Simulation summary

r2SCAN run on AlGa3SbP3 (R3m) finished: lowest zone-centre optic mode frequency (negative when imaginary) = 85.90 cm⁻¹
AM05 run on Ni6GaAl (P4/mmm) finished: net magnetization = 0.15 Bohr magnetons per atom
GW (G₀W₀@PBEsol) run on cubic double perovskite Ba2YNbO6 finished: calculated lowest direct bandgap = 4.466 eV [expt.: band gap 3.8 eV (powder, diffuse reflectance)]
LDA run on B2 CoFe finished: net magnetization = 2.17 Bohr magnetons per atom [expt.: saturation moment per atom 2.35 μB (CsCl type (B2), atomically ordered)]
PBEsol run on tetragonal HfTiNbN3 (I4mm, no. 107), uniaxial strain ∥ [110]: +1% finished: length of lattice vector a = 3.111 Å, c-axis length = 13.15 Å, ρ = 9.430 g/cm³, average distance from each atom to its closest neighbor = 2.122 Å, shortest N–neighbor distance in the first coordination shell = 2.089 Å, largest N–ligand distance in the first coordination shell = 2.326 Å
PBE run on trigonal HgZnSeTe (P3m1, no. 156), constrained to the CdZnSeTe lattice (remark: without LO-TO splitting) finished: highest optical phonon frequency at Γ = 183 cm⁻¹
PBE run on CdAlS2Cl (P2/m) finished: hole effective mass mh* harmonically averaged over directions = 0.862 m_0
MACE-MPA-0 (machine-learned potential) run on monoclinic LiNbO3 (C2/m, no. 12), uniaxial strain ∥ [100]: -0.8% finished: V/N = 12.6 Å³/atom [expt.: unstrained LiNbO3 (R3c): volume 10.62 Å³/atom (diffraction)]